DFT results

With r2SCAN-L, we obtain for TeS₂ [R3̄m, #166] ([112̄0] axis strained by +3.6%, remaining dimensions unchanged) (remark: doubtful: the gap is so narrow that the bands may be crossed or inverted) a calculated lowest direct band-gap energy E_dir of 0.629 eV.
Calculations on Ti2Sn3S7Se3 [P3m1] (+1.5% uniaxial strain along [11-20]) with HSE06+D3(BJ) yield a calculated lowest direct band-gap energy E_dir of 0.863 eV, a strain-induced change in total energy of 2.305 meV atom⁻¹ and a uniaxial stress (tension positive) of 2.201 GPa.
Calculations on SnPbGe₂Si₈ [P1, #1] ((010)-plane biaxial strain: +2.4%) with DFT-HSE06 yield a calculated lowest direct band-gap energy E_dir of 0.873 eV, a strain-induced change in total energy of 13.54 meV atom⁻¹ and an average in-plane stress (σxx + σyy)/2 (tensile > 0) of 3.833 GPa.
With SCAN, we obtain for α-SnS ((100) in-plane biaxial strain of +3%, no out-of-plane cell relaxation) (remark: doubtful: the result may owe much to the strain of another method's geometry) a calculated lowest direct band-gap energy E_dir of 1.678 eV. Experimentally, unstrained SnS (orthorhombic puckered-layer (Pmcn), Pnma) has a smallest direct gap of 1.28 eV (300 K, polarized reflection/transmission).
With DFT-HSE06, we obtain for InAl₂BN₄ [P4̄2m, #111] (at 2.5 GPa) a calculated lowest direct band-gap energy E_dir of 3.401 eV.
Calculations on Cs₃Ag₂AuCl₆ [C2/m, #12] with RS-DDH yield a calculated lowest direct band-gap energy E_dir of 7.276 eV.
Calculations on LiKHgTe [F-43m] with AM05 yield a calculated lowest direct band-gap energy E_dir of 1.052 eV.
Calculations on MgCd₄O₅ [I4̄, #82] (-2.25% uniaxial deformation along [001]) with DFT-PBEsol yield a calculated lowest direct band-gap energy E_dir of 0.211 eV.
Calculations on K2Au2Se3S [Amm2] (on the lattice of Rb2Au2Se3S) with DFT-HSE06 yield a calculated lowest direct band-gap energy E_dir of 2.146 eV.
Calculations on Y₂ScAg₃O₆ [C2/m, #12] with DD-r2SCANH yield a calculated lowest direct band-gap energy E_dir of 4.393 eV.
With DFT-r2SCAN, we obtain for Ba3PbTa2O9 [P-3m1] a calculated lowest direct band-gap energy E_dir of 2.996 eV.
Calculations on ZnInAsSe [R3m] (-0.5% biaxial strain in the (0001) plane) with DFT-HSE06 yield a calculated lowest direct band-gap energy E_dir of 0.973 eV, a strain-induced change in total energy of 0.593 meV atom⁻¹ and an average in-plane stress (σxx + σyy)/2 (tensile > 0) of -0.611 GPa.
Calculations on MgZn₃S₂Te₂ [C2, #5] with AM05 yield a calculated lowest direct band-gap energy E_dir of 1.597 eV.
With GW (G0W0 from r2SCAN), we obtain for SrMg₂Bi₂ [I4/mmm, #139] ((001)-plane biaxial strain: -1%) a calculated lowest direct band-gap energy E_dir of 0.872 eV.
Calculations on Cs2ZrBr5I [I4mm] (+0.8% biaxial strain in the (100) plane) with DD-RSH-CAM yield a calculated lowest direct band-gap energy E_dir of 4.776 eV.
With DD-RSH-CAM, we obtain for K₂LaYO₄ [P2/m, #10] (sheared by +1.12% between the [010] and [001] axes) a calculated lowest direct band-gap energy E_dir of 6.850 eV.
Calculations on wurtzite ZnS [P6₃mc, #186] ((101̄0)-plane biaxial strain: -1%) with WC yield a calculated lowest direct band-gap energy E_dir of 2.083 eV. Experimentally, unstrained ZnS (2H, P63mc) has a band gap of 3.91 eV (2 K, gap at Gamma).
Calculations on Ruddlesden–Popper Sr3Ti2O7 [I4/mmm] (+1.5% shear strain between [100] and [001]) with GW (G0W0 from r2SCAN) yield a calculated lowest direct band-gap energy E_dir of 3.983 eV.
Calculations on MgZnSe₂ [R3m, #160] with RS-DDH yield a calculated lowest direct band-gap energy E_dir of 2.883 eV.
With DFT-HSE06, we obtain for Mg₃N₂ [P6₃/mmc, #194] ((0001) in-plane biaxial strain of -2.25%, no out-of-plane cell relaxation) a calculated lowest direct band-gap energy E_dir of 2.717 eV, a strain-induced change in total energy of 13.43 meV atom⁻¹ and an average in-plane stress (σxx + σyy)/2 (tensile > 0) of -8.103 GPa. When unstrained Mg3N2 (anti-bixbyite, Ia-3) is measured, the band gap is 2.8 eV.
With r2SCAN+rVV10, we obtain for YInW₂O₈ [P3̄m1, #164] a calculated lowest direct band-gap energy E_dir of 4.492 eV.
Calculations on Mg₂In₃GaO₈ [R3̄m, #166] with DFT (LDA) yield a calculated lowest direct band-gap energy E_dir of 1.976 eV.
Calculations on ZnSe [P6₃mc, #186] with DD-r2SCANH yield a calculated lowest direct band-gap energy E_dir of 2.842 eV. When ZnSe (F-43m) is measured, the band gap is 2.82 eV.
With B3PW91, we obtain for B₇NP₆ [I4̄m2, #119] ([001] axis strained by -3.6%, remaining dimensions unchanged) a calculated lowest direct band-gap energy E_dir of 1.638 eV.
Calculations on cubic elpasolite Cs₂KInCl₆ with DFT-r2SCAN yield a calculated lowest direct band-gap energy E_dir of 4.314 eV.
With mBJ, we obtain for Zn₂SSe [P4̄m2, #115] a calculated lowest direct band-gap energy E_dir of 3.135 eV.
Calculations on monoclinic BaCO3 [P21/m] with DFT-PBEsol yield a calculated lowest direct band-gap energy E_dir of 4.567 eV.
Calculations on Ba3SrGe2S8 [Pm] with B3LYP yield a calculated lowest direct band-gap energy E_dir of 3.903 eV.
With DFT-r2SCAN, we obtain for SrSn₂S₃ [P3̄m1, #164] (keeping the CaSn₂S₃ lattice) a calculated lowest direct band-gap energy E_dir of 0.597 eV.
Calculations on Al5AsSb4 [R3m] (-0.8% biaxial strain in the (0001) plane) with DFT-HSE06 yield a calculated lowest direct band-gap energy E_dir of 1.108 eV.
With r2SCAN+rVV10, we obtain for Y₂Ga₂AlN₅ [R3̄m, #166] a calculated lowest direct band-gap energy E_dir of 1.911 eV.
Calculations on rhombohedral Bi₂Te₃ [R3̄m, #166] with rVV10 yield a calculated lowest direct band-gap energy E_dir of 0.229 eV. When Bi2Te3 (R-3m) is measured, the smallest direct gap is 0.18 eV.